First-principles data

Task: estimate the r2SCAN+rVV10 result for Sb substituting for Te (site 6 of 6) in HfMo3Se2Te6 (P3m1) (1 in 24).
Answer: density of states N(E) averaged over approximately EF ± 0.4 eV 0.225 states/eV per atom

Q: What does HSE06 hybrid DFT give for germanium (Ge) (#136)?
A: The volume per atom is 26.1 Å3/atom.
Experimentally, Ge (Fd-3m) has a volume of 22.63 Å³/atom (diffraction).

Task: estimate the r2SCAN meta-GGA result for La1 O1 P1 Ti1 (#129).
Answer: unit-cell parameter a 4.100 Å and cell length c 8.985 Å

Q: What does DFT (PBEsol) give for Au3 Mg2 Y3 Zn1 (#38)?
A: The density of states N(E) averaged over approximately EF ± 0.2 eV is 0.709 states/eV per atom.

Task: estimate the HSE06 hybrid DFT result for Cs1 Pd2 Rb3 Se4 (#8).
Answer: mean bond length at the Rb site for 17-fold coordination 3.946 Å and mean bond length at the Cs site for 17-fold coordination 3.954 Å

Q: What does HSE06 hybrid DFT give for Ge1 In2 La3 (#164) (remark: doubtful: it includes the strain energy of another functional's geometry)?
A: The formation energy per atom is -0.67 eV atom⁻¹.

Q: What does DFT (PBEsol) give for Cu1 Pb1 Y1(101̄0) (#186) (11.8-Å-thick slab)?
A: The surface energy γ is 1.47 J/m².

Task: estimate the HSE06 hybrid DFT result for P substituting for B in CuBC4N4 (P-43m) (1 in 4).
Answer: theoretical largest energy gap near the Fermi level 4.103 eV and theoretical highest occupied to lowest unoccupied eigenvalue gap 4.103 eV